DFT results

| compound | symmetry | system | measured | method | result |
|---|---|---|---|---|---|
| Sr3P4 | Fdd2, #43 | - | volume = 25.90 Å³/atom (diffraction) | DFT (PBE) | volume per atom 26.6 Å^3/atom |
| NaPF4 | Cmcm | on the lattice of NaBF4 | - | HSE06@PBE | calculated Eg (direct) 4.484 eV |
| KLaTi2O6 | I-42m, #121 | +1% [001] uniaxial strain | - | DFT (PBEsol) | ΔE vs. the undeformed cell 0.866 meV atom⁻¹; σ (uniaxial, tension positive) 2.490 GPa |
| Ba2CrVS6 | P-3m1 | - | - | DFT (PBEsol) | formation energy from the elements -1.36 eV/atom |
| Co3Pd | R-3m, #166 | - | - | LDA (VWN) | density of states within about 0.2 eV of the Fermi energy 1.136 states/eV per atom; average Fermi velocity 2.970 10⁵ m/s; spin polarization P close to the Fermi level -69.63 %; maximum spin magnetic moment on a single atom 1.740 μB |
| NaNbS2 | P63/mmc, #194 | (10-10) in-plane biaxial strain of -3.6% | - | DFT (r2SCAN) | lowest optical-branch frequency at the BZ center (negative for an imaginary mode) 65.32 1/cm |
| In2NSb | R3m, #160 | - | - | DFT-LDA | volume per atom 23.1 Å^3/atom |
| YSc2InN4 | Pmm2, #25 | (001) plane strained biaxially by +2%, remaining dimensions unchanged | - | PET-OMAD-S (machine-learned potential) | ΔE vs. the undeformed cell 12.88 meV atom⁻¹; ⟨σ∥⟩ (tension positive) 8.014 GPa |
| GaS | - | sheet, on the lattice of GaSe | - | PBE0@PBE | calculated Eg (direct) 3.284 eV |
| rock-salt germanium(II) sulfide | - | at 2 GPa | GeS (amorphous) at ambient pressure: density = 3.31 g/cm³ | DFT (PBEsol) | a-axis lattice constant 5.289 Å; ρ 4.699 g/cm3; mean NN distance 2.645 Å |
| cubic perovskite caesium calcium chloride | Pm-3m, #221 | (110) in-plane biaxial strain of -1.5% | - | r2SCAN+rVV10 | lowest optical-branch frequency at the BZ center (negative for an imaginary mode) 52.34 1/cm |
| Ag2PbTiO4 | I-4m2, #119 | - | - | DFT (PBE) | ρ 7.732 g/cm3; mean NN distance 2.162 Å; a-axis lattice constant 4.482 Å; lattice parameter c 11.44 Å; avg. NN distance at the Ag site (4 neighbors) 2.342 Å |